Crystal, Space group, System, Theory, Result, observed
Sc4In3Te, Cmmm, on the lattice of Sc4Bi3Te, PBEsol, density of states N(E) averaged over approximately E_F ± 0.2 eV 0.833 states/eV per atom, -
YCuSi, P4/nmm, -, r2SCAN, density of states N(E) averaged over approximately E_F ± 0.2 eV 0.327 states/eV per atom, -
BaIrPtSe6, P312, -, PBEsol, density of states N(E) averaged over approximately E_F ± 0.2 eV 0.787 states/eV per atom, -
CeScSi, I4/mmm, -, LDA, density of states N(E) averaged over approximately E_F ± 0.2 eV 3.067 states/eV per atom; near-E_F spin polarization 41.72 %; largest single-site spin moment (m_max) 0.530 μB, "CeScSi (P-1): ordered moment 1.51 μB (for Ce, 1.5 K, neutron powder diffraction)"
Ag5AsSc, P4/mmm, "+2% equibiaxial strain in (001), other strain components zero", r2SCAN+SOC, "density of states N(E) averaged over approximately E_F ± 0.2 eV 0.497 states/eV per atom; strain energy E_s 8.219 meV per atom; average in-plane normal stress (+ tensile, − compressive) 3.199 GPa", -
CoMn2Ru5, P3m1, in the Mn2Fe5Co lattice, PBEsol, density of states N(E) averaged over approximately E_F ± 0.2 eV 0.798 states/eV per atom, -
BiIn5Se4, Immm, -, r2SCAN, density of states N(E) averaged over approximately E_F ± 0.2 eV 0.392 states/eV per atom; Voigt–Reuss–Hill shear modulus 19.92 GPa; Hill-averaged Young's modulus 53.04 GPa; Hill-averaged Poisson ratio 0.331; v_L (polycrystal) 3.377 km s⁻¹; transverse acoustic velocity v_T in polycrystalline form 1.696 km s⁻¹, -
BiTe, Fm-3m, -, HSE06, density of states N(E) averaged over approximately E_F ± 0.2 eV 0.722 states/eV per atom; average Fermi velocity 13.27 10⁵ m/s, -
CuGe6Y2, Amm2, uniaxial strain ∥ [010]: -1%, PBEsol, density of states N(E) averaged over approximately E_F ± 0.2 eV 0.218 states/eV per atom; strain energy E_s 0.857 meV per atom; longitudinal stress in uniaxial tension (+) or compression (−) -1.394 GPa, -
Ga5PdRu4, P4/mmm, -, HSE06, density of states N(E) averaged over approximately E_F ± 0.2 eV 0.398 states/eV per atom; Voigt–Reuss–Hill shear modulus 101.0 GPa; Hill-averaged Young's modulus 261.0 GPa; elastic stiffness coefficient c11 348.9 GPa; elastic stiffness coefficient c12 147.4 GPa; elastic stiffness coefficient c13 137.2 GPa, -
CaLaPt2Si4, Amm2, -, r2SCAN+rVV10, density of states N(E) averaged over approximately E_F ± 0.2 eV 0.372 states/eV per atom, -
BaCd3Mg2, P4/mmm, in the BaMg2Au3 lattice, r2SCAN+rVV10, density of states N(E) averaged over approximately E_F ± 0.2 eV 0.378 states/eV per atom, -